When hexagonal CNa<sub>4</sub>SSr (P-6m2) is calculated with SCAN, the DOS near E<sub>F</sub> (about ±0.2 eV) is 0.194 states/eV per atom.
When tetragonal Pt<sub>8</sub>V (I4/mmm) is calculated with PBEsol (remark: doubtful: two programs disagree under PBEsol), the optical constant k at λ = 589 nm is 5.443.
When orthorhombic AgClH<sub>2</sub>O (Pmma) is calculated with PBEsol, the theoretical E<sub>gap</sub> is 1.4 eV.
When monoclinic AuBr<sub>2</sub>ClNa<sub>2</sub>Rb<sub>2</sub> (P2/m) is calculated with HSE06, the formation energy per atom is -1.4 eV atom⁻¹.
We ran PBEsol on CuSe (C2/m) and found that its formation energy per atom is -0.1 eV atom⁻¹. Experiment gives CuSe (α, P63/mmc) a formation enthalpy of -39.5 kJ/mol (298.15 K, direct synthesis calorimetry).
When tetragonal Hg<sub>3</sub>SeTe<sub>2</sub> (I-4m2) is calculated with Stillinger-Weber (force field), the atomic volume is 32 Å³/atom.
We ran r²SCAN on tetragonal In<sub>4</sub>IrSc<sub>5</sub> (P4/mmm) (-1% biaxial strain in the (001) plane) and found that its DOS near E<sub>F</sub> (about ±0.2 eV) is 0.794 states/eV per atom, its E<sub>strained</sub> − E<sub>unstrained</sub> is 0.467 meV atom⁻¹ and its mean in-plane normal stress in the tension-positive convention is -0.402 GPa.
When Sr2CoO3Cl (P4/nmm) (spins alternating (100) planes) is calculated with PBEsol, the theoretical E<sub>gap</sub> is 0.0 eV.
When BiSeI (P21/m) (-0.5% biaxial strain in the (100) plane) is calculated with HSE06+D3(BJ), the theoretical direct band gap is 2.126 eV. In the lab, BiSeI (Pnma) shows a smallest direct gap of 1.39 eV (film, room-temperature photoluminescence peak).
We ran PET-OMat-S (machine-learned potential) on Ru8Si (I4/mmm) (+2.4% uniaxial strain along [110], other dimensions held) and found that its E<sub>strained</sub> − E<sub>unstrained</sub> is 9.502 meV atom⁻¹ and its σ<sub>uniaxial</sub> (tensile > 0) is 9.071 GPa.
We ran HSE06 on rhombohedral BSe (R3m) and found that its theoretical E<sub>gap</sub> is 2.7 eV.
When B8 AlAs (+1% uniaxial strain along [0001]) is calculated with GFN1-xTB (tight binding) (remark: doubtful: it relaxed to a cell whose proportions differ from the given one's by over 8%), the E<sub>strained</sub> − E<sub>unstrained</sub> is 0.990 meV atom⁻¹ and the σ<sub>uniaxial</sub> (tensile > 0) is 1.301 GPa.
We ran HSE12s on tetragonal CuGa<sub>2</sub>PSe<sub>2</sub> (I-4m2) (on the lattice of CuGa2AsSe2) and found that its theoretical E<sub>gap</sub> is 1.3 eV.
We ran PBEsol on tetragonal AgTaZn<sub>6</sub> (P4/mmm) and found that its atomic volume is 15 Å³/atom.
We ran PBEsol on cubic F<sub>6</sub>KNRb<sub>2</sub> (Fm-3m) and found that its formation energy per atom is -1.6 eV atom⁻¹.
When Ta2W3Pb (Cmmm) is calculated with PET-OMAD-S (machine-learned potential), the polycrystalline shear modulus in the Voigt-Reuss-Hill approximation is 58.54 GPa, the E<sub>VRH</sub> is 160.9 GPa, the ν<sub>H</sub> is 0.375, the aggregate compressional wave velocity V<sub>P</sub> is 4.039 km/s, the v<sub>t</sub> (polycrystal) is 1.808 km/s and the Debye temperature (elastic) is 234.7 K.
We ran r²SCAN on orthorhombic O<sub>4</sub>PtZn<sub>2</sub> (Imma) (Imma order with 46% unlike pairs) and found that its formation energy per atom is -1.0 eV atom⁻¹.
We ran r2SCAN+D3(BJ) on triclinic C<sub>16</sub>H<sub>4</sub>Cl<sub>4</sub>N<sub>4</sub> (P-1) (at 0.5 GPa) and found that its atomic volume is 12 Å³/atom. When C16H4Cl4N4 (P-1) at ambient pressure is measured, the volume is 12.89 Å³/atom (296 K, diffraction).
We ran PET-OMat-S (machine-learned potential) on orthorhombic CuNi<sub>7</sub>PtRu<sub>3</sub> (Pmmm) and found that its lowest Γ-point phonon frequency excluding acoustic modes (imaginary reported as negative) is 83.39 cm-1.
We ran PBEsol on tetragonal BaCaMo<sub>2</sub>O<sub>8</sub> (I-4) and found that its polycrystalline shear modulus in the Voigt-Reuss-Hill approximation is 27.62 GPa, its E<sub>VRH</sub> is 73.25 GPa, its C<sub>11</sub> is 114.3 GPa, its C<sub>12</sub> is 58.76 GPa and its C<sub>13</sub> is 48.24 GPa.
When orthorhombic BrCu<sub>3</sub>I<sub>2</sub> (Imm2) is calculated with PET-OMAD-S (machine-learned potential), the atomic volume is 25 Å³/atom.
We ran SevenNet-0 (machine-learned potential) on monoclinic N<sub>2</sub>TiZr (P2/m) and found that its atomic volume is 11 Å³/atom.
We ran r²SCAN on orthorhombic InMn<sub>2</sub> (Cmcm) (remark: not the ground state; doubtful: it relaxed to a cell whose proportions differ from the given one's by over 8%) and found that its DOS near E<sub>F</sub> (about ±0.2 eV) is 0.589 states/eV per atom, its spin polarisation of the electronic states near the Fermi level is -50.03 % and its highest spin moment of any atom is 3.930 μB.
We ran GLLB-SC on cubic BaO<sub>6</sub>SrTiZr (F-43m) (+4.5% uniaxial strain along [001]) (remark: doubtful) and found that its hole effective mass (harmonic mean over directions) is 1.839 m₀.
We ran vdW-DF on monoclinic C<sub>3</sub>N<sub>2</sub>Ti<sub>6</sub> (C2/m) (-2% biaxial strain in the (010) plane) and found that its DOS near E<sub>F</sub> (about ±0.4 eV) is 0.358 states/eV per atom.
We ran r2SCAN+rVV10 on tetragonal CoNi<sub>2</sub>Zn (P4/mmm) (remark: doubtful: it relaxed to a cell whose proportions differ from the given one's by over 8%) and found that its C<sub>12</sub> is 123.6 GPa, its C<sub>13</sub> is 179.6 GPa, its C<sub>33</sub> is 220.8 GPa, its C<sub>44</sub> is 131.7 GPa, its highest spin moment of any atom is 2.040 μB and its element-resolved orbital moment for the most magnetic element is 0.073 μB.
We ran r²SCAN on Zr<sub>3</sub>AlS (Cmcm) and found that its Debye temperature (elastic) is 394.8 K.
When orthorhombic As<sub>2</sub>Ga<sub>2</sub>NSb (Imm2) is calculated with r²SCAN, the cell length a is 3.697 Å, the unit-cell edge length b is 4.118 Å, the unit-cell parameter c is 16.41 Å, the crystal density is 5.651 g/cm³ and the ⟨d<sub>NN</sub>⟩ is 2.284 Å.
We ran r2SCAN+D3(BJ) on tetragonal C (I4/mmm) (remark: doubtful: the cell is unstable against strain in DFT) and found that its C<sub>11</sub> is -176.0 GPa, its C<sub>12</sub> is 704.7 GPa, its C<sub>13</sub> is -0.26 GPa, its C<sub>33</sub> is 65.57 GPa and its C<sub>44</sub> is -4.14 GPa.
When tetragonal GdMnSi (P4/nmm) (-1% biaxial strain in the (100) plane) is calculated with r²SCAN, the DOS near E<sub>F</sub> (about ±0.2 eV) is 0.600 states/eV per atom, the spin polarisation of the electronic states near the Fermi level is -24.85 % and the highest spin moment of any atom is 6.932 μB.
When orthorhombic Ag<sub>5</sub>Co<sub>6</sub>Ta (Cmmm) is calculated with vdW-DF2, the DOS near E<sub>F</sub> (about ±0.4 eV) is 1.181 states/eV per atom, the spin polarisation of the electronic states near the Fermi level is -64.45 % and the highest spin moment of any atom is 1.337 μB.
When Ti2Sn (P63/mmc) is calculated with SCAN (remark: doubtful: the average over energy may be far from the value at the Fermi level itself, and can even change the other way), the DOS near E<sub>F</sub> (about ±0.2 eV) is 0.508 states/eV per atom.